Experiment gives InCl3 (C2/m) a = 6.415, b = 11.09, c = 6.292 Å (229.99 K, X-ray diffraction, on the paper's own axes) and a density of 3.45 g/cm³ (monoclinic, 293 K). When monoclinic InCl3 (#12) is calculated with HSE06+D3, the a-axis length is 6.462 Å, the unit-cell parameter b is 11.19 Å, the c-axis length is 6.479 Å, the crystallographic density Dx is 3.318 g/cm³, the mean nearest-neighbour (NN) spacing is 2.529 Å and the conventional unit-cell parameter β is 109.0 deg.
Experiment gives CuScSe2 (trigonal, P-3) a density of 5.39 g/cm³ (X-ray). When trigonal CuScSe2 (#164) is calculated with DFT (r2SCAN), the a-axis length is 3.809 Å, the c-axis length is 6.146 Å, the crystallographic density Dx is 5.730 g/cm³, the mean nearest-neighbour (NN) spacing is 2.667 Å and the mean Cu–neighbor distance (6 nearest neighbors) is 2.650 Å.